Simulation summary

Task: estimate the LDA result for CrIr7 [Fm-3m] ((111)-plane biaxial strain: -1.5%).
Answer: density of states within about 0.2 eV of the Fermi energy 0.842 states/eV per atom, spin polarization ratio near the Fermi energy 12.59 %, maximum local spin moment 1.068 μB, magnetocrystalline anisotropy energy per unit volume (positive values favor an easy axis) 0.110 MJ/m³, orbital moment of the most magnetic element 0.034 μB and E(ε) − E(0) 17.55 meV atom⁻¹

Q: What does RPA@PBEsol give for VPt3 [Pmmn] (remark: doubtful: it includes the strain energy of another functional's geometry)?
A: The formation energy is -0.51 eV atom⁻¹.
Experiment gives VPt3 (I4/mmm) a formation enthalpy of -110 kJ/mol, or -0.284 eV/atom (direct synthesis calorimetry at 1473 K).

Q: What does r2SCAN+rVV10 give for CoCuSb [F-43m]?
A: The density of states within about 0.2 eV of the Fermi energy is 0.876 states/eV per atom and the ⟨vF⟩ is 4.637 10⁵ m/s.

Task: estimate the PET-OMat-S (machine-learned potential) result for Mn2Co3Si [P63/mmc].
Answer: V/N 11.9 Å^3/atom

Q: What does SCAN give for YPdAu4 [R3m] (remark: doubtful: it includes the strain energy of another functional's geometry)?
A: The formation energy is -0.63 eV atom⁻¹.

Task: estimate the HSE06 result for VO2 [Cmcm] (+1.5% biaxial strain in the (001) plane).
Answer: maximum local spin moment 1.819 μB

Task: estimate the PBEsol result for CrRh2Ni9 [P4/mmm].
Answer: C44 147.3 GPa, isotropic Poisson ratio (VRH) 0.304, longitudinal sound speed in the polycrystalline material 6.194 km/s, transverse acoustic velocity vT in polycrystalline form 3.285 km/s and θD from the mean sound velocity 491.2 K

Task: estimate the TPSSh result for 2H-gallium arsenide (applied [0001]–[1-100] shear of +1.8%).
Answer: calculated band gap Eg 1.16 eV
As measured, unstrained GaAs (F-43m) has a band gap of 1.43 eV (bulk).